Calculated properties

formula & space group & case & lab value & method & remark & result \\
\hline
Zn$_{5}$HgS$_{4}$Se$_{2}$ & No. 156 & - & - & DFT-HSE06 & - & calculated smallest valence-to-conduction band gap at the same k-point 1.851 eV \\
Hf3SnO8 & R-3m & - & - & DFT-r2SCAN & - & E$_{f}$ -3.3 eV per atom \\
LiLa$_{2}$FeO$_{6}$ & No. 148 & - & - & mBJ & not the ground state & net magnetization 0.3 μB/atom \\
BeMg$_{3}$S$_{4}$ & No. 121 & - & - & DFT (LDA) & - & hole conductivity effective mass (directional harmonic mean) 0.615 m_e \\
Cd3SiS2F6 & P-3m1 & - & - & HSE06+D3 & - & cell volume per atom 17 Å3/atom \\
Zn$_{2}$SiO$_{4}$ phase II & - & - & Zn2SiO4 (R-3): volume 12.46 Å³/atom (diffraction) & DFT-r2SCAN & - & cell volume per atom 11 Å3/atom \\
C10H5ClO3 & P-1 & at 2 GPa & - & r2SCAN+D3(BJ) & - & unit-cell edge length a 3.614 Å; lattice parameter b 5.643 Å; unit-cell edge length c 18.03 Å; volumetric mass density 1.900 g/cm^3; ⟨d$_{NN}$⟩ 1.215 Å; distance from chlorine to the closest atom in its first coordination shell 1.731 Å \\
CuAl3P2Se2 & P-4m2 & - & - & PBEsol+U+SOC & - & elastic-constant Debye temperature T$_{D}$ 378.1 K \\
C$_{3}$H$_{12}$AlN & No. 160 & at 3 GPa & - & HSE06+D3 & - & effective mass of electrons 1.67 m_e \\
LaNi7O12 & Im-3 & on the lattice of LuNi7O12 & - & DFT-r2SCAN & - & net magnetization 0.3 μB/atom \\
YPd$_{5}$Al$_{4}$ & No. 123 & +1.5% [100] uniaxial strain, lateral dimensions fixed & - & r2SCAN+SOC & doubtful: the k-mesh, or the interpolation on it, may be too coarse & total energy per atom referenced to zero strain 2.112 meV atom⁻¹; applied uniaxial stress (σ > 0 for tension) 2.817 GPa \\
Ca$_{2}$AgHgAs$_{2}$ & No. 187 & - & - & r2SCAN-L & doubtful: it includes the strain energy of another functional's geometry & E$_{f}$ -0.6 eV per atom \\
LaPd3Ni2 & P6/mmm & - & - & DFT-HSE06 & - & electronic density of states near the Fermi level (within about 0.2 eV) 0.399 states/eV per atom \\
Li$_{3}$MgMo$_{2}$Pd$_{18}$ & No. 107 & - & - & DFT-r2SCAN & - & cell volume per atom 15 Å3/atom \\
W3Ru2 & R-3m & - & - & LDA (VWN) & - & electronic density of states near the Fermi level (within about 0.2 eV) 0.720 states/eV per atom \\
CoFe$_{2}$Se$_{4}$ & No. 12 & - & - & DFT-PBEsol & - & cell volume per atom 15 Å3/atom \\
SbOBr$_{2}$I & No. 12 & - & - & HSE06+D3(BJ) & - & calculated energy gap 0.0 eV \\
Rb$_{2}$KRuF$_{6}$ & No. 225 & - & - & TPSS & doubtful: the average over energy may be far from the value at the Fermi level itself, and can even change the other way & electronic density of states near the Fermi level (within about 0.2 eV) 0.815 states/eV per atom \\
Al2Te3 & Imm2 & on the lattice of Ga2Te3 & - & DFT-PBEsol & - & ⟨d$_{NN}$⟩ 2.592 Å; average nearest-neighbor distance at the 4-coordinate Al site 2.634 Å \\
CH$_{7}$F$_{5}$N$_{6}$O$_{2}$S & No. 2 & at 2 GPa & CH7F5N6O2S (P-1) at ambient pressure: volume 10.11 Å³/atom (293 K, diffraction) & rVV10 & - & cell volume per atom 9 Å3/atom \\
V$_{3}$IrRh & No. 107 & - & - & DFT-r2SCAN & - & volumetric mass density 10.94 g/cm^3; ⟨d$_{NN}$⟩ 2.530 Å \\
XeC$_{2}$O$_{4}$F$_{2}$ & No. 12 & at 3 GPa & - & rVV10 & - & effective mass of electrons 1.90 m_e \\
Pt$_{2}$Al$_{3}$ & No. 164 & - & - & DFT-r2SCAN & without LO-TO splitting & top zone-centre optical mode 361 cm^-1 \\
Ba2Pd3 & R-3m & on the lattice of Ba2Au3 & - & DFT-PBEsol & - & calculated energy gap 0.0 eV \\